compound	space group	system	theory	remark	result	measured
BiTeBr	No. 186	-	r2SCAN+D3(BJ)	doubtful: two programs disagree under rev-vdW-DF2	c-axis phonon thermal conductivity κph at T = 300 K 0.651 W/m-K	BiTeBr (P3m1): thermal conductivity = 1.3 W/(m K) (295 K, less the electrons' part, experimental lattice part)
KLiSe	No. 129	at 1.5 GPa	DFT-PBEsol	doubtful	c-axis phonon thermal conductivity κph at T = 300 K 2.998 W/m-K	-
MoWTe4	No. 187	1 + 1 superlattice	rVV10	doubtful	c-axis phonon thermal conductivity κph at T = 300 K 1.645 W/m-K	-
ZrSnO4	No. 119	-	DFT (r2SCAN)	doubtful: two programs disagree under PBEsol	c-axis phonon thermal conductivity κph at T = 300 K 11.97 W/m-K	-
TiSi5C6	P3m1	-	DFT-PBEsol	doubtful: two programs disagree under PBEsol	c-axis phonon thermal conductivity κph at T = 300 K 37.16 W/m-K	-
MgHgZn2S4	No. 156	-	DFT-PBEsol	doubtful: two programs disagree under PBEsol	c-axis phonon thermal conductivity κph at T = 300 K 1.370 W/m-K	-
CuAu-ordered GaAlAs2	-	-	DFT (r2SCAN)	doubtful: two programs disagree under PBEsol	c-axis phonon thermal conductivity κph at T = 300 K 40.25 W/m-K	Al0.5Ga0.5As (alloy, F-43m): thermal conductivity = 11 W/(m K) (alloy)
In4Ga2Sb5As	P3m1	-	DFT (r2SCAN)	doubtful	c-axis phonon thermal conductivity κph at T = 300 K 8.091 W/m-K	-
HgZn7Te8	P3m1	-	DFT-PBEsol	doubtful	c-axis phonon thermal conductivity κph at T = 300 K 1.865 W/m-K	-
Hg4S3Se	No. 160	-	DFT-PBEsol	doubtful; metallic, and in good metals electrons carry most of the heat; the lattice part leaves out scattering by electrons, so may be too high	c-axis phonon thermal conductivity κph at T = 300 K 0.829 W/m-K	-
BaTa2O6	No. 123	-	DFT-PBEsol	doubtful: two programs disagree under PBEsol	c-axis phonon thermal conductivity κph at T = 300 K 4.902 W/m-K; birefringence n∥ − n⊥ relative to the optic axis -0.035	-
In2Al2PSb3	No. 160	-	DFT (r2SCAN)	doubtful	c-axis phonon thermal conductivity κph at T = 300 K 4.566 W/m-K	-
zircon-type BTaO4	-	-	DFT (r2SCAN)	doubtful	c-axis phonon thermal conductivity κph at T = 300 K 54.11 W/m-K	-
CdHg2ZnS4	P3m1	-	DFT (r2SCAN)	doubtful	c-axis phonon thermal conductivity κph at T = 300 K 0.653 W/m-K	-
GaAl2N3	No. 139	-0.8% biaxial strain in the (001) plane	DFT-PBEsol	doubtful	c-axis phonon thermal conductivity κph at T = 300 K 21.07 W/m-K	-
1T-SnSe2	No. 164	-	rVV10	doubtful	c-axis phonon thermal conductivity κph at T = 300 K 1.183 W/m-K	thermal conductivity = 0.9 W/(m K) (single crystal, along c, 300 K, laser flash)
Be2CdHgS4	No. 82	-	DFT-PBEsol	doubtful	c-axis phonon thermal conductivity κph at T = 300 K 3.470 W/m-K	-
CdHgZn2S4	No. 156	-	DFT (r2SCAN)	doubtful	c-axis phonon thermal conductivity κph at T = 300 K 1.116 W/m-K	-
AlGa4P4Sb	No. 160	-	DFT-PBEsol	doubtful	c-axis phonon thermal conductivity κph at T = 300 K 10.51 W/m-K	-
Al3BN2P2	No. 115	-	DFT (r2SCAN)	doubtful	c-axis phonon thermal conductivity κph at T = 300 K 70.45 W/m-K	-
Cd2Zn2S3Te	No. 156	-	DFT-PBEsol	doubtful	c-axis phonon thermal conductivity κph at T = 300 K 1.030 W/m-K	-
2H-WS2	P63/mmc	+2.25% uniaxial strain along [11-20]	r2SCAN+D3(BJ)	doubtful: two programs disagree under rev-vdW-DF2	c-axis phonon thermal conductivity κph at T = 300 K 3.497 W/m-K	unstrained WS2 (P63/mmc): thermal conductivity = 1.7 W/(m K) (along c, 295 K)
Cd2Zn3S3Te2	No. 160	-	DFT (r2SCAN)	doubtful: two programs disagree under PBEsol	c-axis phonon thermal conductivity κph at T = 300 K 2.180 W/m-K	-
B2NP	No. 115	+2.4% biaxial strain in the (001) plane	DFT-PBEsol	doubtful	c-axis phonon thermal conductivity κph at T = 300 K 57.48 W/m-K	-